Electrons in the conduction band of orthorhombic Ba2Bi2O7 (Imma) was studied in HSE06 + spin-orbit coupling, where its maximum power factor per unit relaxation time (PF/τ) at room temperature equals 2.4 ×10¹⁰ W/(m K² s), its maximum power factor per unit relaxation time (PF/τ) at 600 K equals 6.5 ×10¹⁰ W/(m K² s) and its maximum power factor per unit relaxation time (PF/τ) at 900 K equals 12 ×10¹⁰ W/(m K² s).
Within r2SCAN, monoclinic CaMn2Bi2 (P2_1/m) (remark: without LO-TO splitting) is found to have a highest optical phonon frequency at Γ of 195 1/cm.
In the lab, CoCN2 (P63/mmc) shows a volume of 10.49 Å³/atom (293 K, diffraction). hexagonal CoCN2 (P6_3/mmc) was studied in r2SCAN, where its volume per atom equals 10.2 Å³/atom.
Electrons in the conduction band of monoclinic Y7ScO12 (C2/c) was studied in r2SCAN + spin-orbit coupling, where its maximum power factor per unit relaxation time (PF/τ) at room temperature equals 3.1 ×10¹⁰ W/(m K² s), its maximum power factor per unit relaxation time (PF/τ) at 600 K equals 8.2 ×10¹⁰ W/(m K² s) and its maximum power factor per unit relaxation time (PF/τ) at 900 K equals 13 ×10¹⁰ W/(m K² s).
Within r2SCAN + spin-orbit coupling, electrons in the conduction band of tetragonal ZnGa2SiAs4 (I-42m) is found to have a 600 K Seebeck coefficient when doped to 1e+18 carriers per cubic centimeter of -454 μV/K, a 600 K Seebeck coefficient when doped to 1e+19 carriers per cubic centimeter of -264 μV/K, a 600 K Seebeck coefficient when doped to 1e+20 carriers per cubic centimeter of -128 μV/K and a 600 K Seebeck coefficient when doped to 1e+21 carriers per cubic centimeter of -80 μV/K.
Within HSE06 + spin-orbit coupling, p-type transport in orthorhombic SrMgSi (Pnma) is found to have a 600 K Seebeck coefficient when doped to 1e+18 carriers per cubic centimeter of 68 μV/K, a 600 K Seebeck coefficient when doped to 1e+19 carriers per cubic centimeter of 345 μV/K, a 600 K Seebeck coefficient when doped to 1e+20 carriers per cubic centimeter of 195 μV/K and a 600 K Seebeck coefficient when doped to 1e+21 carriers per cubic centimeter of 65 μV/K.
Within r2SCAN, orthorhombic Mn5Ge2 (Ibam) (at 300 K) is found to have a median mean free path of heat carriers of 11 nm, a median group velocity of heat-carrying phonons of 2.3 km/s and a median phonon lifetime (heat-carrying modes) of 4.3 ps.
LiUO2(AsO4)·4H2O (P4/n) was studied in r2SCAN and r2SCAN+rVV10, where its highest polar LO phonon frequency equals 3522 1/cm.
CaGa4O7 (Pmn21) was studied in r2SCAN, where its electron Fröhlich parameter αe equals 2.97, its conduction-band polaron binding energy equals 125 meV, its electron-polaron mass m_pol equals 0.69 m_0 and its mean energy of the longitudinal polar phonons equals 41 meV.
orthorhombic KCuHfS3 (Cmcm) (at 300 K) was studied in r2SCAN, where its median vg of heat-carrying phonons along the κ_max direction equals 1.9 km/s and its median heat-carrier lifetime in the most thermally conductive direction equals 7.2 ps.
tetragonal CaIr2Si2 (I4/mmm) was studied in PBEsol + spin-orbit coupling, where its plasma frequency ωp equals 4.3 eV, its Fermi velocity vF (rms) equals 0.66 ×10⁶ m/s, its logarithmic average phonon frequency ω_log equals 22 meV, its Allen–Dynes root-mean-square phonon frequency ω2 equals 30 meV, its λ⟨ω²⟩ equals 190 meV² and its phonon energy at which the cumulative electron-phonon coupling λ(ω) reaches half its total equals 19 meV.
Within r2SCAN, orthorhombic MnSiN2 (Pna2_1) is found to have a constant-volume specific heat capacity at 298 K of 0.577 J g⁻¹ K⁻¹.